First-principles data

## CuHg2InSe4 (I-4)
hybrid DFT (HSE06) results
calculated direct gap Eg^dir: 0.28 eV
theoretical density: 6.87 g/cc
decomposition energy ΔEd (compound minus competing phases): 0 meV atom⁻¹

## double perovskite Ca2ScNbO6
hybrid DFT (HSE06) results
calculated direct gap Eg^dir: 4.97 eV
calculated Eg^SOC: 4.95 eV
theoretical density: 4.29 g/cc
decomposition energy ΔEd (compound minus competing phases): -21 meV atom⁻¹

## PbGa2Te4 (Cccm)
hybrid DFT (HSE06) results
calculated direct gap Eg^dir: 1.43 eV

## Ca2NiWO6 (#225)
r²SCAN+U results
calculated direct gap Eg^dir: 3.49 eV

## KInAl2Te4 (#97)
hybrid DFT (HSE06) results
calculated direct gap Eg^dir: 2.69 eV
theoretical density: 4.70 g/cc
decomposition energy ΔEd (compound minus competing phases): 11 meV atom⁻¹

## BaCo3(P2O7)2 (#14)
r²SCAN+U results
calculated direct gap Eg^dir: 3.65 eV

## Ag2GaAlS4 (#82)
hybrid DFT (HSE06) results
calculated direct gap Eg^dir: 2.71 eV

## PrHfF7 (P21)
hybrid DFT (HSE06) results
remark: 4f levels left out
calculated direct gap Eg^dir: 9.15 eV
calculated Eg^SOC: 9.06 eV

## MgSn(BO3)2 (#148)
hybrid DFT (HSE06) results
calculated direct gap Eg^dir: 6.00 eV

## SrGa2Te4 (#66)
hybrid DFT (HSE06) results
calculated direct gap Eg^dir: 1.24 eV
expt.: SrGa2Te4 (I4/mcm): band gap = 0.93 eV (powder, 295 K, diffuse reflectance)

## BaV2O6 (#21)
hybrid DFT (HSE06) results
calculated direct gap Eg^dir: 4.40 eV
calculated Eg^SOC: 4.34 eV

## Pr3O4Br (Cmcm)
hybrid DFT (HSE06) results
remark: 4f levels left out
calculated direct gap Eg^dir: 5.25 eV
calculated Eg^SOC: 5.24 eV